Q: What does DFT (LDA) give for tetragonal B5N4Sb (#82)?
A: The mean atomic volume is 7.7 A^3/atom.

Task: estimate the DFT-PBEsol result for orthorhombic InGa2P2Sb (#44) (-1.5% uniaxial strain along [010]) (remark: without LO-TO splitting).
Answer: highest phonon wavenumber at q = 0 (without LO–TO splitting) 333 cm⁻¹

Task: estimate the PET-OMat-S (machine-learned potential) result for BeZnSeTe (P3m1) (at 0.5 GPa).
Answer: orientation-averaged phonon thermal conductivity at room temperature 17.68 W m-1 K-1, κ_ph(300 K) perpendicular to the c axis 19.34 W m-1 K-1, lattice thermal conductivity in the c direction at room temperature 14.37 W m-1 K-1 and directionally averaged lattice thermal conductivity at room temperature without isotope scattering 19.13 W m-1 K-1

Q: What does DFT (r2SCAN) give for tetragonal CuAgGa2Se4 (#82)?
A: The shear modulus (VRH average) is 23.90 GPa, the polycrystalline Young's modulus (Hill) is 63.75 GPa, the maximum zone-centre vibrational frequency of the computational cell is 247.9 cm⁻¹, the mixing enthalpy with respect to I-42d CuGaSe2 and I-42d AgGaSe2 is 10.98 meV per atom, the polycrystalline Poisson's ratio ν (Hill average) is 0.333 and the longitudinal sound velocity v_l (polycrystalline) is 4.141 km/s.

Q: What does DFT (r2SCAN) give for tetragonal LaRhZnGe2 (#119)?
A: The mass per unit volume is 7.930 g/cm^3, the average nearest-neighbor distance is 2.662 Å, the cell length a is 4.207 Å, the c is 10.71 Å and the mean distance d_avg of the 4 nearest atoms from the Rh site is 2.516 Å.

Q: What does MS-B86bl give for cubic KTaF6 (#225)?
A: The mean atomic volume is 25.6 A^3/atom.

Q: What does SCAN give for SiSn (P-4m2)?
A: The density of states N(E) averaged over approximately E_F ± 0.2 eV is 0.033 states/eV per atom.

Task: estimate the DFT (r2SCAN) result for cubic Ti3Ag (#223).
Answer: mean atomic volume 16.7 A^3/atom
When Ti3Ag (P4/mmm) is measured, the volume is 17.31 Å³/atom (diffraction).